compound & symmetry & system & functional & remark & result & measured \\
\hline
GaInCdTe$_{2}$S$_{2}$ & P1, no. 1 & constrained to the ZnInGaTe$_{2}$S$_{2}$ lattice & r²SCAN & - & lowest optical phonon frequency at Γ (imaginary shown as negative) 56.10 cm^-1; ε$_{∞}$ (isotropic average) 7.454; mean long-wavelength refractive index 2.730 & - \\
NbSrO$_{2}$ & R$\bar{3}$m, no. 166 & - & rMGGAC & - & DOS within ~0.4 eV of E$_{F}$ 0.437 states/eV per atom & - \\
Ce$_{3}$LiNa$_{2}$S$_{6}$ & C2/m, no. 12 & - & r²SCAN & doubtful & electron band mass 1.03 m0 & - \\
ordered Sn$_{0.6}$Si$_{0.4}$ & I4$_{1}$/amd, no. 141 & - & AM05 & doubtful: it includes the strain energy of another functional's geometry & E$_{f}$ 0.1 eV atom⁻¹ & - \\
MoYRa$_{2}$O$_{6}$ & Fm$\bar{3}$m, no. 225 & - & GAM & - & compression modulus 127 GPa & - \\
VTaO$_{5}$ & P$\bar{1}$, no. 2 & - & HSE & - & ω$_{max}$(Γ) of the simulation cell 1004 cm^-1; energy of mixing ΔE$_{mix}$ (reference states: Ta$_{2}$O$_{5}$ and V$_{2}$O$_{5}$, both in space group C2/c) 22.76 meV atom⁻¹ & - \\
Mg$_{2}$BaSeS$_{2}$ & Immm, no. 71 & - & PET-OMat-S (machine-learned potential) & - & volume 25 Å³ per atom & - \\
Cs2LiInF6 & P-3m1 & +2.25% shear strain between [11-20] and [0001] & vdW-DF-cx & - & calculated E$_{g}$ (direct) 5.739 eV & - \\
ordered HfS$_{1.25}$Te$_{0.75}$ & Pm, no. 6 & - & DFT-LDA & doubtful: it includes the strain energy of another functional's geometry & E$_{f}$ -1.3 eV atom⁻¹ & - \\
YNbS4 & P2/c & - & r²SCAN & - & electron band mass 1.17 m0 & - \\
Au$_{6}$NbTa$_{2}$ & R$\bar{3}$m, no. 166 & - & HSE & - & longitudinal wave speed c$_{L}$ in a polycrystal 4.118 km/s; S-wave velocity of the polycrystalline material 2.026 km/s; Θ$_{D}$ (elastic) 263.0 K & - \\
ordered Ga$_{2}$Si$_{0.5}$Ge$_{0.5}$Te & I$\bar{4}$, no. 82 & - & GGA-PBEsol & - & compression modulus 54 GPa & - \\
CaSrRbO$_{6}$I & R3, no. 146 & at a pressure of 2.5 GPa & HSE & - & calculated E$_{g}$ (direct) 5.176 eV & - \\
RbKAsOF$_{5}$ & Imm2, no. 44 & - & r²SCAN & - & E$_{f}$ -2.5 eV atom⁻¹ & - \\
ordered Mg$_{0.5}$Cd$_{0.5}$PtO$_{3}$ & R3, no. 146 & - & r²SCAN & - & crystallographic density D$_{x}$ 9.261 g/cm³; average nearest-neighbor distance ⟨d$_{NN}$⟩ 2.043 angstrom; length of lattice vector a 5.357 angstrom; unit cell dimension c 13.48 angstrom; average distance from the Cd site to its 6 nearest neighbors 2.301 angstrom & - \\
InZnAu$_{2}$Ba & F222, no. 22 & - & HSE & - & DOS within ~0.4 eV of E$_{F}$ 0.458 states/eV per atom & - \\
Ba3SrPb2S8 & C2 & - & HSE & - & S-wave velocity of the polycrystalline material 1.781 km/s; Θ$_{D}$ (elastic) 189.4 K & - \\
TiWTaC$_{3}$ & R3, no. 146 & - & GGA-PBEsol & doubtful & room-temperature resistivity 107 μΩ cm & - \\
1T-platinum disulfide & - & under biaxial strain of -1.5% in the (10$\bar{1}$0) plane & optB88-vdW & without LO-TO splitting & highest-frequency Γ mode without LO–TO splitting 333 cm^-1 & PtS2 (P-3m1): highest zone-centre phonon = 343 cm⁻¹ (film, Raman) \\
CdMg$_{5}$S$_{2}$Se$_{2}$Te$_{2}$ & P1, no. 1 & - & r²SCAN & - & lowest optical phonon frequency at Γ (imaginary shown as negative) 48.19 cm^-1 & - \\
MgGaZnTa & I$\bar{4}$m2, no. 119 & constrained to the TaZnGaAl lattice & GGA-PBEsol & - & lowest optical phonon frequency at Γ (imaginary shown as negative) 99.99 cm^-1 & - \\
Hg3ZnSTe3 & R3m & +2.4% biaxial strain in the (11-20) plane, other dimensions held & SevenNet-0 (machine-learned potential) & without LO-TO splitting & highest-frequency Γ mode without LO–TO splitting 244 cm^-1 & - \\
barium aluminum tantalate (Ba$_{2}$AlTaO$_{6}$) & Fm$\bar{3}$m, no. 225 & - & SG4 & - & static dielectric constant ε$_{0}$ 23 & - \\
Al$_{6}$PAs$_{2}$Sb$_{3}$ & P3m1, no. 156 & under biaxial strain of -1.5% in the (0001) plane & r²SCAN & without LO-TO splitting & highest-frequency Γ mode without LO–TO splitting 430 cm^-1 & - \\